Computed values

Li2NbBiO6 (space group R3) by HSE06@PBE (remark: doubtful) => calculated largest eigenvalue gap in the neighborhood of the Fermi level 2.937 eV
willemite-II silicon nitride (space group I-43d) by LAK => calculated largest eigenvalue gap in the neighborhood of the Fermi level 5.185 eV, calculated energy separation between the highest filled and lowest empty states 5.185 eV [expt.: Si3N4 (amorphous): band gap 5.0 eV (approximate value)]
ordered Hf0.75Zr0.25O2 (space group I-42m) by SCAN => calculated largest eigenvalue gap in the neighborhood of the Fermi level 4.998 eV, calculated energy separation between the highest filled and lowest empty states 4.998 eV
ordered In0.5Ga0.5AlO3 (space group R3), substitutional zinc on the gallium site, 1 out of 4 by DFT-PBE => calculated largest eigenvalue gap in the neighborhood of the Fermi level 2.749 eV, calculated energy separation between the highest filled and lowest empty states 0.000 eV
demicheleite-(I) (bismuth sulfoiodide) by HSE06@PBE => calculated largest eigenvalue gap in the neighborhood of the Fermi level 2.517 eV, calculated energy separation between the highest filled and lowest empty states 2.517 eV [expt.: optical gap 1.58 eV (light polarised E perpendicular to c)]
As5Ga6P (space group P3m1) by DFT (LDA) => calculated largest eigenvalue gap in the neighborhood of the Fermi level 0.425 eV, calculated energy separation between the highest filled and lowest empty states 0.425 eV
Ge2Sc2Te5 (space group P-3m1), substitutional bromine on the tellurium site (next to 6 Ge), 1 out of 20 by DFT (LDA) => calculated largest eigenvalue gap in the neighborhood of the Fermi level 0.684 eV, calculated energy separation between the highest filled and lowest empty states 0.000 eV
S3SeSnTi (space group P3m1) by DFT-HSE06 => calculated largest eigenvalue gap in the neighborhood of the Fermi level 0.608 eV, calculated energy separation between the highest filled and lowest empty states 0.608 eV
ordered W0.5Mo0.5Se2 (space group C2/m), neutral native selenium interstitial, supercell of 24 atoms by r²SCANh (remark: doubtful: the cells may differ in a second way, such as a distortion that only some of them made, so their differences needn't come from the stated change) => calculated largest eigenvalue gap in the neighborhood of the Fermi level 1.208 eV, calculated energy separation between the highest filled and lowest empty states 1.208 eV [expt.: W0.5Mo0.5Se2 (monolayer, P63/mmc): optical gap 1.65 eV (monolayer, 12 K, photoluminescence)]
γ-Ge3N4 (space group Fd-3m), C substituting for N, 12.5% C by revPBE+D3(BJ) => calculated largest eigenvalue gap in the neighborhood of the Fermi level 0.732 eV, calculated energy separation between the highest filled and lowest empty states 0.000 eV
Cs2NiO2 (space group I4/mmm) by DFT (LDA) => calculated largest eigenvalue gap in the neighborhood of the Fermi level 0.887 eV, calculated energy separation between the highest filled and lowest empty states 0.887 eV
O7ScSi2Y (space group C2), neutral lithium interstitial, supercell of 33 atoms by DFT-r2SCAN => calculated largest eigenvalue gap in the neighborhood of the Fermi level 5.406 eV, calculated energy separation between the highest filled and lowest empty states 0.000 eV